First-principles data

Q: What does r²SCAN+rVV10 give for LiNb2O5(OH) in P1?
A: The theoretical E_g^dir is 3.39 eV.

Q: What does HSE06 hybrid DFT give for Y2SiIBr in P3m1?
A: The theoretical E_g^dir is 0.87 eV.

Task: estimate the HSE06 hybrid DFT result for LiMgAlF6 in P312, No. 149.
Answer: theoretical E_g^dir 10.29 eV

Q: What does HSE06 hybrid DFT give for CaSiN2 in Pna21, No. 33?
A: The theoretical E_g^dir is 4.89 eV.
Experiment gives CaSiN2 (Pbca) an optical gap of 4.5 eV (at an unstated temperature, by diffuse reflectance).